DFT results

[LDA] Sr₂ZrRuO₆ (I4/m, No. 87): density of states within about 0.2 eV of the Fermi level = 0.307 states/eV per atom, spin polarisation near the Fermi level = -74.57 %, largest spin moment on one atom = 1.044 μB
[MS-B86bl] C₈H₇BrO₂ (P1̄, No. 2), (001) plane strained biaxially by +2%: theoretical smallest direct gap = 2.692 eV
[r2SCAN] HfW3O8 (C222): volume = 11.4 Å³/atom
[optB88-vdW] C₆H₅ClN₂ (P1̄, No. 2) (remark: doubtful: it includes the strain energy of another functional's geometry): formation energy = -0.08 eV/atom
[OFR2] CrTe₂ (chromium ditelluride) (Pnnm, No. 58), (001) plane strained biaxially by -0.5% (remark: not the ground state): density of states within about 0.2 eV of the Fermi level = 0.482 states/eV per atom, largest spin moment on one atom = 2.543 μB
[PBEsol] Co₄PdSi₅ (P4/m, No. 83): density of states within about 0.2 eV of the Fermi level = 0.595 states/eV per atom, spin polarisation near the Fermi level = -0.57 %, largest spin moment on one atom = 0.244 μB
[PET-OMat-S (machine-learned potential)] AgSbS₂ (silver antimony disulfide) (I4₁/amd, No. 141): volume = 21.5 Å³/atom; vs observed: AgSbS2 (C2/c): volume = 23.17 Å³/atom (diffraction)
[r2SCAN] ZrW₂MoC₄ (C2/m, No. 12): volume = 11.0 Å³/atom
[r2SCAN] SiGe₇ (P4̄m2, No. 115), -3% [001] uniaxial strain: lattice constant a = 4.023 Å, lattice constant c = 10.93 Å, density = 5.037 g/cm³, mean distance to the nearest neighbour = 2.426 Å, shortest distance from Ge to its first shell of neighbours = 2.405 Å, longest distance from Ge to its first shell of neighbours = 2.443 Å
[LDA+SOC] ScTa2Ga4 (I4/mmm), -0.75% biaxial strain in the (001) plane: density of states within about 0.2 eV of the Fermi level = 0.379 states/eV per atom, energy relative to the unstrained cell = 1.712 meV/atom, mean in-plane stress, positive in tension = -2.302 GPa
[PBEsol] Pb₅S₂SeTe₂ (I4mm, No. 107): theoretical band gap = 0.40 eV
[PET-OMat-S (machine-learned potential)] FeNi₂Ga (P4/mmm, No. 123): formation energy = -0.19 eV/atom